Calculated properties

PBE run on ZnO in P42/mnm, (100) surface, 5.5 Å film finished: electron affinity = 3.9 eV [lab value: ZnO (P63mc): electron affinity = 4.2 eV (approximate value)]
revTPSS run on Ga2AlSbAs2 in Imm2, (100) face, 4.1 Å film finished: electron affinity = 3.9 eV
HSE06@PBE run on Ga2AlPAs2 in Cm, (010) face, 5.9 Å film finished: electron affinity = 4.7 eV
B3LYP+D3(BJ) run on delafossite copper gallium oxide in R-3m, (11-20) face, 4.5 Å film finished: calculated band gap = 2.3 eV [lab value: bulk CuGaO2 (R-3m): band gap = 2.55 eV (powder, optical absorption)]